DFT results

When rhombohedral In3AlSe6 (No. 146) is calculated with PBEsol, the calculated Eg is 0.0 eV.

When orthorhombic TaV3N4 (No. 35) is calculated with r2SCAN+D3(BJ), the DOS within ~0.2 eV of EF is 0.090 states/eV per atom.

When monoclinic Ca2Zn3CdGa2Al2 (No. 5) is calculated with r2SCAN, the DOS within ~0.4 eV of EF is 0.316 states/eV per atom, the highest zone-center phonon frequency of the computed cell is 280.8 1/cm and the ΔE_mix vs. Imm2 CaZn2GaAl and Imm2 CaCd2GaAl is 12.69 meV per atom.

We ran GW (G0W0@r2SCAN) on CdZn3O4 (Amm2) and found that its calculated minimum direct band gap is 1.662 eV. Experiment gives CdZn3O4 (alloy, P63mc) a band gap of 2.46 eV (film, near-band-edge luminescence).

We ran r2SCAN+D3(BJ) on monoclinic HfZrS3Se (No. 6) (-2% axial strain in the [001] direction) (remark: without LO-TO splitting) and found that its highest optical phonon frequency at Γ is 324 1/cm.

When trigonal Ti2TaC3 (No. 164) is calculated with r2SCAN, the lowest zone-centre optic mode frequency (negative when imaginary) is 131.6 1/cm.

We ran HSE06 on tetragonal ScZr3Ge2 (No. 115) (remark: doubtful: it includes the strain energy of another functional's geometry) and found that its formation energy from the elements is -0.7 eV/atom.

We ran r2SCAN on trigonal Ti2W3CN4 (No. 156) and found that its electrical resistivity at 300 K is 43 μΩ·cm.

When trigonal Hg3Zn5S5Se3 (No. 156) ((0001)-plane biaxial strain: -2.4%) is calculated with optB88-vdW, the calculated Eg is 0.0 eV.

When Ba2Sr2InGa3Al4 (I4mm) (+4.5% shear strain between [110] and [001]) is calculated with HSE06, the DOS within ~0.4 eV of EF is 0.238 states/eV per atom, the energy relative to the unstrained structure is 4.582 meV per atom and the shearing stress (τ) is 1.176 GPa.

We ran r2SCAN on NiAl4Ga (P4/mmm) and found that its formation energy from the elements is -0.3 eV/atom.

We ran r2SCAN on tetragonal TaRuAl (No. 107) and found that its mass per unit volume is 11.26 g/cm³, its average nearest-neighbor distance ⟨dNN⟩ is 2.640 Å, its a-axis lattice constant is 3.061 Å, its c-axis length is 9.730 Å and its mean Ta-site bond distance (CN = 14) is 2.897 Å.

When trigonal MnNi3Ga2 (No. 164) ((0001) in-plane biaxial strain of +1.5%, no out-of-plane cell relaxation) is calculated with PBEsol+DMFT, the largest long-lived d-shell local moment in the paramagnetic state is 3.568 Bohr magnetons and the largest instantaneous d-electron local moment is 3.716 Bohr magnetons.

When tetragonal BaZn2SiSn (No. 107) is calculated with LDA, the DOS within ~0.2 eV of EF is 0.227 states/eV per atom.

When tetragonal BaScS2F (No. 123) is calculated with WC, the calculated Eg is 1.1 eV.

When tetragonal ScTiP (No. 129) is calculated with MS-PBEl, the volume is 17 Å^3/atom.